Simulation summary

PBEsol+D3 predicts that MgBe2As2 (space group P-3m1) has a volume of 15.3 Å^3/atom.

SevenNet-0 (machine-learned potential) gives SnSi2O6 (space group C222) (at 12 GPa) a volume of 11.5 Å^3/atom.

GGA-PBEsol predicts that Mg2SnGeO6 (space group R3) (at 2 GPa) has a volume of 10.4 Å^3/atom.

PET-MAD-S 1.6 (machine-learned potential) gives Ta3WC4 (space group C2/c) (-0.8% uniaxial strain along [100]) a volume of 10.9 Å^3/atom.

GGA-PBE predicts that MgBiSbSe4 (space group C2/m) has a volume of 28.2 Å^3/atom.

PET-OMAD-S (machine-learned potential) predicts that Hf2ZrTiO8 (space group I-42m) has a volume of 10.8 Å^3/atom.

GGA-PBE predicts that sphalerite zinc telluride (+1.5% uniaxial strain along [110]) has a volume of 29.7 Å^3/atom. Measurements on unstrained ZnTe (F-43m) find a volume of 28.22 Å³/atom (diffraction).

rigid-ion Morse (force field) predicts that MgZnO2 (space group P-6m2) (-0.8% uniaxial strain along [0001]) has a volume of 11.0 Å^3/atom.

r²SCAN gives TiMo3N4 (space group P2/m) (-2.4% biaxial strain in the (100) plane) a volume of 9.6 Å^3/atom.

GGA-PBEsol gives WMo3N4 (space group P-6m2) a volume of 9.9 Å^3/atom.

SevenNet-0+D3(BJ) (machine-learned potential) gives ScPb2TaO6 (space group Amm2) a volume of 13.9 Å^3/atom.

PET-OMat-S (machine-learned potential) gives LiLaRu2O6 (space group P4/mmm) a volume of 12.1 Å^3/atom.